| compound | symmetry | case | method | remark | result | expt. |
|---|---|---|---|---|---|---|
| AlGa2N3 | Imm2 | +0.5% equibiaxial strain in (001) | PET-OMat-S (machine-learned potential) | without LO-TO splitting | highest optical phonon frequency at Γ 681 cm⁻¹ | - |
| Cu (copper) | - | ε_[111] = +2.4%, uniaxial | DFT-PBEsol | - | mean atomic volume 11.4 Å3/atom | unstrained Cu (Fm-3m): volume 11.81 Å³/atom (diffraction) |
| Co2InCrO5 | P63/mmc | - | PBE+U | - | mean atomic volume 12.6 Å3/atom | - |
| In2GaSb2P | Imm2 | - | DFT-PBEsol | doubtful | GH 25.25 GPa; polycrystalline Young's modulus (Hill) 65.12 GPa; ν_VRH 0.289; calculated Vickers hardness (empirical relation) 3.813 GPa; isotropic aggregate VP 3.968 km s⁻¹; transverse acoustic velocity vT in polycrystalline form 2.160 km s⁻¹ | - |
| InGaZnO4 (indium gallium zinc oxide) | R3m | (0001) in-plane biaxial strain of +2.4%, no out-of-plane cell relaxation | DFT-PBEsol | - | lowest zone-centre optic mode frequency (negative when imaginary) 88.03 cm⁻¹ | - |
| NiCoAl2 | P4/mmm | - | DFT-PBE | - | crystallographic density Dx 5.988 g cm⁻³; average nearest-neighbor distance ⟨dNN⟩ 2.484 Å; unit cell dimension a 2.892 Å; unit-cell edge length c 5.689 Å; mean distance between the nickel site and the 14 closest atoms 2.665 Å | - |
| Sc2Ge2Te5 | P-3m1 | +1.6% equibiaxial strain in (10-10) | rev-vdW-DF2 | - | energy difference ΔE with respect to the unstrained lattice 2.963 meV per atom; avg. in-plane stress (+ = tension) 1.030 GPa | - |
| altaite (lead monotelluride) | - | - | PBE0@PBE | - | computed electronic band gap 1.57 eV | band gap 0.31 eV (rock salt, 300 K) |
| W2Mo2S7Se | P3m1 | at 1 GPa | PET-OMat-S+D3(BJ) (machine-learned potential) | - | mean atomic volume 17.5 Å3/atom | - |
| TaNbO4 | Cmmm | at 9 GPa | DFT-PBEsol | - | unit cell dimension a 6.902 Å; cell parameter along the b axis 6.912 Å; unit-cell edge length c 2.844 Å; crystallographic density Dx 8.269 g cm⁻³; average nearest-neighbor distance ⟨dNN⟩ 1.987 Å; shortest O nearest-neighbour distance 1.976 Å | - |
| ZnSiN2 (zinc silicon nitride) | R3m | -1% equibiaxial strain in (0001) | DFT-PBE | doubtful | static dielectric constant 10.9 | - |
| Y2Sc2AlInN6 | P2/m | -4.5% equibiaxial strain in (001) | DFT-PBEsol | - | computed electronic band gap 0.28 eV | - |
| KBiTiO4 | P4/nmm | - | DFT-PBEsol | - | formation energy from the elements -2.22 eV per atom | - |
| Eu3GaO | Pm-3m | ε_[111] = +3%, uniaxial | DFT-PBE | - | mean atomic volume 24.6 Å3/atom | - |
| 2H-tungsten(IV) telluride | - | - | rev-vdW-DF2 | - | bulk modulus B 40 GPa | - |
| YbMg2SbBi | P3m1 | ε_[0001] = -1.5%, uniaxial | DFT-PBE | - | lowest zone-centre optic mode frequency (negative when imaginary) 65.27 cm⁻¹ | - |
| Hf3W3Si2C4 | P3m1 | - | DFT-PBEsol | - | crystallographic density Dx 12.77 g cm⁻³; average nearest-neighbor distance ⟨dNN⟩ 2.270 Å; unit cell dimension a 3.160 Å; unit-cell edge length c 17.91 Å; mean distance between the silicon site and the 12 closest atoms 2.941 Å | - |
| Be2Zn3S4Se | R3m | ε_[11-20] = +0.8%, uniaxial | DFT-PBEsol | - | mean atomic volume 17.8 Å3/atom | - |
| fluorite TiO2 | Fm-3m | - | SevenNet-l3i5 (machine-learned potential) | - | bulk modulus B 255 GPa | TiO2 (rutile, P42/mnm): bulk modulus 216 GPa (298 K) |
| Mg7PbSe6Te2 | Amm2 | ε_[001] = +2.4%, uniaxial | PET-MAD-S 1.6 (machine-learned potential) | - | mean atomic volume 29.6 Å3/atom | - |
| Ge2As2Te5 | P-3m1 | -1.2% equibiaxial strain in (0001) | DFT (LDA) | - | lowest zone-centre optic mode frequency (negative when imaginary) -26.94 cm⁻¹ | - |
| Pt4GeSi3 | Pm | +1% biaxial strain in the (010) plane, other dimensions held | PW91 | - | density of states N(E) averaged over approximately EF ± 0.2 eV 0.239 states/eV per atom | - |
| HfZrO4 (hafnium zirconate) | P-4m2 | - | DFT-PBEsol | doubtful | harmonic mean of the directional hole effective masses 1.554 m₀ | - |
| HfTiN2 | P4/mmm | +1.6% uniaxial strain along [110] | PET-OMat-S (machine-learned potential) | - | lowest zone-centre optic mode frequency (negative when imaginary) 188.6 cm⁻¹ | - |